| compound | space group | case | measured | theory | remark | result |
|---|---|---|---|---|---|---|
| ordered Hf₀.₂₅Ti₀.₇₅Si | #31 | ε_biax = -1.5% in the (001) plane | - | DFT-LDA | - | distance from Si to its farthest first-shell neighbor 2.862 Å; lattice strain Δd/d0 of the (001) planes 0.812 % |
| TaCu | #166 | ε_biax = +2.25% in the (0001) plane | - | GGA-PBEsol | - | volume per atom 15.5 Å³ per atom |
| copper(II) sulphide (CuS) | #131 | +1% [110] uniaxial strain | unstrained CuS (P63/mmc): volume = 16.82 Å³/atom (55 K, diffraction) | MACE-MPA-0 (machine-learned potential) | - | volume per atom 18.1 Å³ per atom |
| Ga₂NbSbO₈ | #8 | - | - | r²SCAN | - | crystallographic density Dx 5.376 g/cm³; mean nearest-neighbour distance 1.893 Å; lattice constant a 12.38 Å; lattice constant b 3.830 Å; length of lattice vector c 6.579 Å; conventional unit-cell parameter β 107.3 degrees |
| SrLaFe₂O₆ | #123 | +2% strain along [001], no Poisson relaxation | - | GGA-PBEsol | - | mean nearest-neighbour distance 2.067 Å; distance from lanthanum to the closest atom in its first coordination shell 2.664 Å; distance from La to its farthest first-shell neighbor 2.689 Å |
| RbYCr₂O₆ | #123 | AFM stacking of FM (110) layers | - | GGA-PBE | - | total magnetic moment per atom 0.00 μB per atom |
| Cu₂PbZrS₄ | #6 | - | - | GGA-PBEsol | doubtful: the gap is so narrow that the bands may be inverted | CBM effective mass 0.92 m_e |
| ordered GeS₀.₂₅Se₀.₂₅Te₀.₅ | #6 | ε_biax = -1% in the (010) plane | - | AM05 | doubtful: the gap is so narrow that the bands may be crossed or inverted | computed VBM–CBM gap 0.14 eV |
| ordered InP₀.₅As₀.₅ | #25 | - | - | HSE | - | computed direct gap Eg,dir 0.944 eV |
| Na2MnVO4 | C2/m | - | - | r²SCAN | - | computed band gap on the k-point mesh, which may exceed the true gap (0 if below 0.1 eV) 0.26 eV |
| AgInCl₄ | #12 | ε_biax = +1.5% in the (100) plane | - | PBE+D3(BJ) | - | computed direct gap Eg,dir 1.811 eV |
| ordered Si₀.₅Ge₀.₅ | #164 | ε_biax = +4.5% in the (0001) plane | - | GGA-PBE | - | volume per atom 23.8 Å³ per atom |
| rock-salt zinc monoxide | - | +1% biaxial strain parallel to (001), zero out-of-plane strain | unstrained ZnO (wurtzite, P63mc): band gap = 3.2 eV | GGA-PBE | - | computed VBM–CBM gap 0.80 eV |
| InGa₅SbAs₅ | #156 | ε_biax = +2% in the (0001) plane | - | PET-MAD-S 1.6+D3(BJ) (machine-learned potential) | - | E(ε) − E(0) 7.935 meV/atom; ⟨σ∥⟩ (tension positive) 2.542 GPa |
| SnS | P63mc | - | - | r2SCAN+rVV10 | doubtful: it relaxed to a cell whose proportions differ from the given one's by over 8%; without LO-TO splitting | highest-frequency Γ mode without LO–TO splitting 303 cm-1 |
| WMoS2Se2 | Pm | -1.5% biaxial strain in the (001) plane | - | PBE+D3(BJ) | without LO-TO splitting | highest-frequency Γ mode without LO–TO splitting 435 cm-1 |